{"compound": "Zr4AgZn", "space_group": "P4/mmm", "method": "LDA", "cell volume per atom [A^3/atom]": 19.5}
{"compound": "L12 ZrAl3", "space_group": "Pm-3m", "system": "at 3 GPa", "method": "HSE06", "cell volume per atom [A^3/atom]": 16.6, "experiment": "ZrAl3 (I4/mmm) at ambient pressure: volume 17.26 Å³/atom (diffraction)"}
{"compound": "ordered Cd0.75Zn0.25O", "space_group": "P-43m", "system": "ε_biax = -0.5% in the (110) plane", "method": "PBEsol", "cell volume per atom [A^3/atom]": 14.8}
{"compound": "RbLiCdTe2", "space_group": "I-4m2", "method": "PET-OMAD-S (machine-learned potential)", "cell volume per atom [A^3/atom]": 31.1}
{"compound": "AgCNS", "space_group": "R3m", "system": "+1.5% uniaxial strain parallel to [1-100]", "method": "PBEsol", "cell volume per atom [A^3/atom]": 21.8, "experiment": "unstrained AgCNS (C2/c): volume 18.00 Å³/atom (293 K, diffraction)"}
{"compound": "Ni2SiO4", "space_group": "Fd-3m", "system": "+1.5% biaxial strain in the (111) plane", "method": "r2SCAN", "cell volume per atom [A^3/atom]": 9.4, "experiment": "unstrained Ni2SiO4 (Fd-3m): volume 9.30 Å³/atom (296 K, diffraction)"}
{"compound": "CuInW2O8", "space_group": "C2/c", "method": "PBEsol", "cell volume per atom [A^3/atom]": 11.5, "experiment": "volume 11.68 Å³/atom (diffraction)"}
{"compound": "CuSnBi", "space_group": "P63mc", "system": "external pressure of 4 GPa", "method": "r2SCAN", "cell volume per atom [A^3/atom]": 23.2}
{"compound": "Rh2O3(II)-type indium(III) oxide", "system": "+1.5% uniaxial strain parallel to [010]", "method": "PBEsol", "cell volume per atom [A^3/atom]": 12.4, "experiment": "unstrained In2O3 (R-3c): volume 12.61 Å³/atom (diffraction)"}
{"compound": "Mg3Zn4S5Se2", "space_group": "R3m", "method": "SevenNet-0+D3(BJ) (machine-learned potential)", "cell volume per atom [A^3/atom]": 21.6}
{"compound": "B2 CoGa", "space_group": "Pm-3m", "system": "+1% uniaxial strain along [001]", "method": "LDA", "cell volume per atom [A^3/atom]": 11.2, "experiment": "unstrained CoGa (Pm-3m): volume 11.92 Å³/atom (diffraction)"}
{"compound": "Hf2TiSiC4", "space_group": "P3m1", "system": "external pressure of 8 GPa", "method": "r2SCAN", "cell volume per atom [A^3/atom]": 13.2}
{"compound": "fluorite-type CrO2", "space_group": "Fm-3m", "method": "LDA+U", "cell volume per atom [A^3/atom]": 8.4, "experiment": "CrO2 (P42/mnm): volume 9.50 Å³/atom (diffraction)"}
{"compound": "In6PAs5", "space_group": "P-4m2", "method": "PET-MAD-S 1.6 (machine-learned potential)", "cell volume per atom [A^3/atom]": 27.9}
{"compound": "FeCuN", "space_group": "P4/nmm", "system": "external pressure of 4 GPa", "method": "SevenNet-l3i5 (machine-learned potential)", "cell volume per atom [A^3/atom]": 9.8}
{"compound": "ordered Li0.25Na0.75I", "space_group": "I-42m", "method": "PET-MAD-S 1.6 (machine-learned potential)", "cell volume per atom [A^3/atom]": 40.5}
{"compound": "GaAlS3", "space_group": "Cc", "method": "r2SCAN", "cell volume per atom [A^3/atom]": 22.0}
{"compound": "MgTe", "space_group": "F-43m", "system": "-1.2% uniaxial strain along [001]", "method": "LDA", "cell volume per atom [A^3/atom]": 32.2, "experiment": "unstrained MgTe (P63mc): volume 32.42 Å³/atom (diffraction)"}
{"compound": "V4Rh", "space_group": "I4/m", "method": "PBEsol", "cell volume per atom [A^3/atom]": 12.9}
{"compound": "Cu2CdHfS2Se2", "space_group": "Fmm2", "method": "r2SCAN", "cell volume per atom [A^3/atom]": 22.6}
{"compound": "PtPd2In", "space_group": "P4/mmm", "method": "vdW-DF3-opt2", "cell volume per atom [A^3/atom]": 16.1}
{"compound": "SrMgC4", "space_group": "Cmmm", "method": "SCAN", "cell volume per atom [A^3/atom]": 16.9}
{"compound": "TiAu2", "space_group": "I4/mmm", "system": "ε_biax = +2.4% in the (100) plane", "method": "PBEsol", "cell volume per atom [A^3/atom]": 16.6, "experiment": "unstrained TiAu2 (I4/mmm): volume 16.74 Å³/atom (diffraction)"}
{"compound": "Pb5SSe3Te", "space_group": "I4mm", "method": "HSE06", "cell volume per atom [A^3/atom]": 30.3}
{"compound": "SnGe3S3Te", "space_group": "Pm", "method": "r2SCAN+rVV10", "cell volume per atom [A^3/atom]": 24.0}
{"compound": "Ti2AlSn", "space_group": "I-4m2", "method": "LDA", "cell volume per atom [A^3/atom]": 16.8}
{"compound": "Ba2CoGa", "space_group": "R3m", "method": "HSE06", "cell volume per atom [A^3/atom]": 35.7}
{"compound": "BaSr2W2O9", "space_group": "R3m", "method": "r2SCAN", "cell volume per atom [A^3/atom]": 13.3}
{"compound": "CuCrO2 (cuprous chromite)", "space_group": "Cmcm", "system": "external pressure of 6 GPa", "method": "r2SCAN", "cell volume per atom [A^3/atom]": 10.4, "experiment": "CuCrO2 (R-3m) at ambient pressure: volume 10.91 Å³/atom (diffraction)"}
{"compound": "MnCd3O4", "space_group": "Pmmm", "method": "r2SCAN", "remark": "not the ground state", "cell volume per atom [A^3/atom]": 12.5}
{"compound": "ordered Ge0.625Si0.375", "space_group": "Cm", "system": "ε_biax = -2% in the (010) plane", "method": "PET-OMat-S (machine-learned potential)", "cell volume per atom [A^3/atom]": 21.7}
{"compound": "IrAsTe", "space_group": "Pca21", "method": "PET-MAD-S 1.6 (machine-learned potential)", "cell volume per atom [A^3/atom]": 20.0}